Within HSE, the (110) surface of Sr3MgIn2 in P4/mmm (11.5 Å film) (remark: doubtful: it includes the strain energy of another functional's geometry) is found to have a surface energy per unit area of 0.52 J/m².
Within HSE, a (111) slab of L12 Rh3Ta (4.4 Å thick film) is found to have a workfunction of 4.82 eV.
A neutral Ir vacancy (next to 5 Ir, 2 Nb and 6 Ti) in Ti5NbIr6 in Immm (24-atom cell) was studied in HSE, where its electronic density of states near the Fermi level (within about 0.4 eV) equals 0.512 states/eV per atom.
Experimentally, AsMnPt5 (P4/mmm) has a saturation moment per atom of 0.5059 μB (tetragonal MgPt5As-type, powder, 1.8 K, field-dependent magnetisation). AsMnPt5 in P4/mmm was studied in GGA-PBEsol, where its total magnetic moment per atom equals 0.64 μB per atom.
Si substituting for C in CrHfCN in P4/mmm (1 in 8) was studied in r²SCAN (remark: doubtful: it includes the strain energy of another functional's geometry), where its substitution energy E_sub equals 4.43 eV.
Substitutional Y on the Zr site (Y_Zr) in SiZr2 in I4/mcm (Y doping level: 6.25%) was studied in MS-PBEl, where its electronic density of states near the Fermi level (within about 0.4 eV) equals 0.649 states/eV per atom.
Within r²SCAN, ordered Hf2Fe2IrRhAl0.5In1.5 in Fmm2 is found to have a formation enthalpy of -0.45 eV/atom.
A (10-11) slab of Ag2Mg6Pt in P-3m1 (14.7 Å thick film) was studied in SevenNet-l3i5 (machine-learned potential), where its surface energy per unit area equals 0.50 J/m².
Substitutional Pd on the Ag site (Pd_Ag) in chalcopyrite AgGaS2 (Pd doping level: 25%) was studied in vdW-DF2, where its cell spin magnetic moment equals 1 Bohr magnetons and its maximum atom-resolved spin moment equals 0.549 Bohr magnetons.
ordered Zn0.5Hg0.5Te0.125S0.125Se0.75 in Pm was studied in HSE, where its m_e* equals 0.06 mₑ.
Experimentally, undoped CdSe (sphalerite, F-43m) has a band gap of 1.7 eV (300 K, direct). Within HSE, substitutional Sn on the Se site (Sn_Se) in cubic CdSe in F-43m (substituted fraction x = 1/16) (remark: doubtful) is found to have a calculated largest spacing between adjacent energy levels near the Fermi level of 0.516 eV.
Fe4Pd3Ni in C2/m was studied in r2SCAN+rVV10, where its total magnetic moment per atom equals 1.73 μB per atom.